1. CoNiCu (space group Imm2): PBEsol average volume per atom 10.7 Å3/atom
2. ZnCl2 (space group R-3m): PBE+D3(BJ) (remark: doubtful) harmonic average of the effective mass of holes over crystal directions 1.776 m₀
3. Sb4Al2P3As3 (space group P3m1): SevenNet-l3i5 (machine-learned potential) (remark: without LO-TO splitting) highest phonon wavenumber at q = 0 (without LO–TO splitting) 429 cm^-1
4. Ag4In2SnSb (space group Pmm2), under 1.5 GPa: MACE-MPA-0 (machine-learned potential) average volume per atom 21.9 Å3/atom
5. HgZnSeTe (space group P3m1): PBE0 computed band gap 1.32 eV
6. Zn2GaAl3O8 (space group Cm): PBE electron effective mass 0.29 m₀
7. GeSiO4 (space group Cmmm), biaxially strained by +1.5% in the (001) plane: LDA (remark: without LO-TO splitting) highest phonon wavenumber at q = 0 (without LO–TO splitting) 865 cm^-1
8. CdPbO2 (space group P4mm), under 1.5 GPa: HSE06@PBE computed band gap 2.25 eV
9. TiNbAlC (space group P-3m1): r²SCAN computed band gap 0.00 eV
10. Sc2Ge2Te5 (space group P-3m1), +3% uniaxial strain along [1-100], other dimensions held: rev-vdW-DF2 computed band gap 0.69 eV
11. antifluorite Li2O, biaxially strained by +3.6% in the (001) plane: PBE0@PBE computed band gap 7.02 eV; vs expt.: unstrained Li2O (Fm-3m): band gap 8.0 eV
12. Sn3As4 (space group I-43d): rev-vdW-DF2 average volume per atom 28.6 Å3/atom
13. RbMnSn3O8 (space group Cm): PBE+U a 14.78 angstrom, lattice constant b 3.262 angstrom, cell parameter along the c axis 10.45 angstrom, lattice angle β of the conventional cell 134.1 °
14. AgCuSe (space group P4/nmm), [110] axis strained by +1.5%, remaining dimensions unchanged: PBEsol (remark: doubtful) electronic density of states near the Fermi level (within about 0.2 eV) 0.099 states/eV per atom
15. Sr2NbTiO6 (space group I4/m): PBE average volume per atom 12.8 Å3/atom
16. Li3Mn3SbO8 (space group C2/m), +3.6% biaxial strain in the (001) plane, other dimensions held: PBEsol ⟨dNN⟩ 2.003 angstrom, shortest bond length from O to its first coordination sphere 1.954 angstrom, d_max from O to its first coordination shell 2.504 angstrom